First-principles data

formula, symmetry, case, theory, remark, result, measured
V₃MnIr₄, Cmmm, -, r2SCAN, -, elastic shear modulus 125 GPa; elastic modulus (E) 323 GPa, -
zinc carbodiimide, I4̄2d, Sᵢ, "r²SCAN, against HSE06's band edges", -, E_C − E_D 3.99 eV; acceptor CTL w.r.t. VBM 2.90 eV; deepest defect level measured from the nearest band edge 2.00 eV, -
ordered In₂Se₀.₅S₂.₅, Pmmn, -, r²SCAN+rVV10, -, average volume per atom 24.3 Å3/atom, -
PrLuO₃ perovskite, -, -, HSE06, without spin-orbit coupling, smallest HSE06 direct gap between the first and second conduction bands near the band edge (up to 5 eV) 0.00 eV, -
dibarium titanate, I4/mmm, -, HSE06, -, formation energy per atom -3.09 eV/atom, Ba2TiO4 (P21/c): formation enthalpy -2243 kJ/mol
MgBe₂Te₃, Cmc2₁, -, "an optimally tuned hybrid (PBE-based, with a spin-orbit correction)", -, theoretical E_g^dir − E_g (optimally tuned hybrid) 0.22 eV, -
monoclinic strontium monoaluminate, -, Liᵢ, "the study of a defect (r²SCAN, against HSE06's band edges)", -, defect formation enthalpy at mid-gap E_F under the growth conditions most favourable to the defect -1.23 eV; interstitial E_f at E_F = E_g/2 (elemental chemical potential) -1.80 eV, -
Sc2Rh3Ga, P-3m1, -, r2SCAN, -, "rms group velocity of electrons at the Fermi energy 4.11 10⁵ m/s; plasma frequency for light polarized along a 2.00 eV; ħω_p,b 2.00 eV; ω_p (E ∥ c) 2.06 eV", -
Sc₃ZnN, R3̄c, -, HSE06, -, theoretical energy gap 0.00 eV, -
InSb₃Se₆, P2₁/m, -, HSE06, -, theoretical energy gap 0.63 eV, -
HfBi2, Pnnm, -, r²SCAN+rVV10, -, elastic shear modulus 43 GPa; elastic modulus (E) 110 GPa, -
RePt₈, I4/mmm, -, r2SCAN, -, bulk modulus B_0 284 GPa, -
Mn₃Co₄Al, Im3̄m, -, r2SCAN, -, theoretical energy gap 0.00 eV, -
Cu₂CdGeTe₃Se, Cm, Ta_Cu, "the study of a defect (r²SCAN+rVV10, along one configuration coordinate)", -, defect luminescence FWHM at room temperature 0.14 eV, -
Y₃Ru₂Hg, P4/mmm, -, r2SCAN, -, average volume per atom 21.5 Å3/atom, -
rutile tin(IV) oxide, -, (1 0 0) slab, r2SCAN, -, E_surf 1.46 J m-2, -